Calculated properties

compound & symmetry & case & theory & remark & ionisation energy [eV] & expt. \\
\hline
KCrS2 (11-20) & P-3m1 & 7.2 Å thick film & DFT (PBEsol) & - & 3.13 & - \\
GaAl2AsSb2 (010) & Cm & 6.4 Å thick film & HSE06 hybrid DFT & - & 5.33 & - \\
InAlTe3 & P21/c & (010) surface, 16.2 Å film & HSE06 hybrid DFT & doubtful: the cells may differ in a second way, such as a distortion that only some of them made, so their differences needn't come from the stated change & 5.97 & - \\
PbSn4S5 (100) & I4 & 13.7 Å thick film & AM05 & - & 4.23 & - \\
BaMg2As2 & I4/mmm & (100) surface, 12.9 Å film & TASK & - & 3.79 & - \\
Mo3S2Se3Te & Cm & isolated sheet, 2 layers thick & rev-vdW-DF2 & doubtful & 4.30 & - \\
Cu2SnCl6 & - & substitutional Au on the Cu site in a sheet, substitution level 1/8 & HSE06 hybrid DFT & - & 7.00 & - \\
K2PdS2 (100) & Pbam & 13.6 Å thick film & HISS & - & 4.65 & - \\
Ti2RhNiSb2 (11-20) & R3m & 4.2 Å thick film & DFT (PBEsol) & - & 4.24 & - \\
ScWN3 (010) & P2_1/m & 3.5 Å thick film & HSE06 hybrid DFT & - & 4.95 & - \\
Pt3S2Se4 & - & isolated sheet & AM05 & - & 5.86 & - \\
HgSe & Pnma & isolated sheet, 3 layers thick & rev-vdW-DF2 & - & 5.20 & HgSe (F-43m): ionisation energy = 5.8 eV (photoelectric threshold) \\
MgTe & R-3m & sheet, 3 layers & DFT-LDA & - & 5.73 & - \\
SrS2O6 & R3 & isolated sheet, 4 layers thick & DFT (PBEsol) & doubtful & 8.11 & - \\
BaScAuS3 (110) & Cmcm & 3.8 Å thick film & HISS & - & 5.81 & - \\
LiAlSe2 (010) & Pna2_1 & 8.3 Å thick film & MGGAC & - & 6.84 & - \\
Sr2OTe (110) & Cmcm & 12.2 Å thick film & DFT (PBEsol) & - & 4.37 & - \\
PbGe2Br6 & C2/m & isolated sheet, 1 layer thick & r²SCAN+rVV10 & - & 6.81 & - \\
ordered Sn0.25Ge0.75 (11-20) & R3m & film thickness: 6.3 Å, termination: H & r2SCAN meta-GGA & - & 4.74 & - \\
ZrTeS4 & - & substitutional Se on the S site (next to 2 Te and 1 Zr) in a sheet, substitution level 1/48 & DFT (PBEsol) & - & 6.03 & - \\
In3GaAlSb5 (100) & Imm2 & 4.5 Å thick film & vdW-DF3-opt1 & - & 4.94 & - \\
K2Sn3Te5 (100) & C2/m & 6.8 Å thick film & DFT-LDA & - & 3.67 & - \\
GeS & P6_3mc & isolated sheet, 2 layers thick & v2-sregTM & doubtful & 6.35 & GeS (orthorhombic (GeS-type, Pnma)): ionisation energy = 5.7 eV (photoemission) \\
Mg2SeI2 & - & sheet & HSE06 hybrid DFT & - & 6.80 & - \\
Mg2GeO4 (010) & Pbam & 9.0 Å thick film & DFT-LDA & - & 6.74 & - \\
CsVI3 & P63/mmc & (10-10) surface, 20.7 Å film & r2SCAN meta-GGA & not the ground state & 3.91 & - \\
W2Mo3S6Se4 & Cm & isolated sheet, 1 layer thick & EV93 & - & 5.16 & - \\
ZrS2 (001) & Fd-3m & 7.7 Å thick film & DFT-LDA & - & 5.96 & ZrS2 (P-3m1): ionisation energy = 6.9 eV (single crystal, (001) face, photoemission threshold) \\
KVCl6 & F-43m & (110) surface, 10.2 Å film & DFT-LDA & - & 7.29 & - \\
CdSbP & C2 & (100) surface, 6.6 Å film & DFT (PBEsol) & - & 4.59 & - \\
Ge3SeTe2 (11-20) & P3m1 & 6.1 Å thick film & BEEF-vdW & - & 5.24 & - \\
Hg2ZnS3 (100) & Cmc2_1 & 6.0 Å thick film & HISS & - & 6.71 & - \\